DFT results

* Cd2 Rh3 Sb1 (P-3m1): r²SCAN formation enthalpy -0.30 eV/atom
* Ag1 Ba1 Sn3 (I4mm): HISS cell volume per atom 28.8 Å3/atom
* rock-salt ScSe: r²SCAN formation enthalpy -1.82 eV/atom
* Al2 Pd1 Pt3 Y2 (P3m1): AM05 density of states N(E) averaged over approximately E_F ± 0.2 eV 0.531 states/eV per atom
* Cd5 S1 Se1 Te3 (R3m): r²SCAN calculated density 5.504 g/cm^3, mean nearest-neighbour distance 2.695 Å, a-axis lattice constant 4.482 Å, unit-cell edge length c 54.94 Å, average of the 4 shortest interatomic distances from the Cd site 2.749 Å
* Hg2 Pb2 Te7 Zn3 (R3m): HSE06 calculated minimum direct band gap 1.442 eV
* Hf1 Mo4 (R-3m): HISS (remark: without LO-TO splitting) highest-frequency Γ mode without LO–TO splitting 255 1/cm
* Cu2 Ge1 Ni2 (P-3m1), with the lattice vectors of Ni2Zn2Ge: HSE06 density of states N(E) averaged over approximately E_F ± 0.2 eV 0.434 states/eV per atom
* Ca2YS3 (P-3m1), -3% uniaxial strain along [0001]: mBEEF density of states N(E) averaged over approximately E_F ± 0.2 eV 0.240 states/eV per atom, strain-induced change in total energy 5.565 meV per atom, σ_uniaxial (tensile > 0) -2.814 GPa
* D022 MoNi3 (I4/mmm): WC density of states N(E) averaged over approximately E_F ± 0.2 eV 0.757 states/eV per atom, Fermi velocity averaged over the Fermi surface 3.065 10⁵ m/s
* B2 Ba1 Ga2 O7 (R32): r²SCAN+D4 cell volume per atom 15.6 Å3/atom; vs measured: B2 Ba1 Ga2 O7 (Cmcm): volume 12.36 Å³/atom (diffraction)
* As2 Ca1 Ni2 (P-3m1): PET-OMat-S (machine-learned potential) cell volume per atom 18.3 Å3/atom
* Cl1 H6 I1 O2 (R3m), (0001)-plane biaxial strain: -2%: HSE06+D3 calculated VBM–CBM gap 5.60 eV
* Co2 Ga3 Mn1 (P4/mmm): rVV10 total magnetic moment per atom 0.39 μB per atom
* Cs2TlInO4 (P2/m): r²SCAN mean Cs–neighbor distance (6 nearest neighbors) 3.008 Å
* Hf1 S2 (R-3m), under 1 GPa: optB88-vdW cell volume per atom 22.1 Å3/atom